Y4B3 (P-31m) | r²SCAN | volume 20 Å³ per atom
Nb2Cu2B (Pm) | r²SCAN | volume 13 Å³ per atom
LaAsTe (Pnma) | r2SCAN+rVV10 | volume 28 Å³ per atom [expt.: volume 28.05 Å³/atom (153 K, diffraction)]
α-chromium(IV) fluoride | r2SCAN+U+rVV10 | volume 12 Å³ per atom [expt.: CrF4 (C2/c): volume 12.42 Å³/atom (diffraction)]
MnVSe3F (C2/m) | r2SCAN+rVV10 | volume 19 Å³ per atom
PtCrO2 (R-3m) | r2SCAN+U | volume 11 Å³ per atom
Ca3SiSe5 (P21) | r²SCAN | volume 29 Å³ per atom
InSn3Sb (Imma) | r2SCAN+rVV10 | volume 35 Å³ per atom
CuPt2ScO6 (P42/nnm) | r²SCAN | volume 12 Å³ per atom
Sc2In2N3 (P-3m1) | r²SCAN | volume 15 Å³ per atom
Mg5Te4S (I-4) | r2SCAN+rVV10 | volume 31 Å³ per atom
Ba2Ni2O5 (I41/amd) | r²SCAN | volume 15 Å³ per atom
PdSi3 (Cmcm), no spin | r²SCAN | volume 18 Å³ per atom
MgGeO3 perovskite (Pnma) | r²SCAN | volume 10 Å³ per atom [expt.: MgGeO3 (C2/c): volume 10.88 Å³/atom (293 K, diffraction)]
Bi2TeS2 (Pnma) | r2SCAN+rVV10 | volume 28 Å³ per atom
La2TbTiO6 (P21/c) | r2SCAN+U | volume 14 Å³ per atom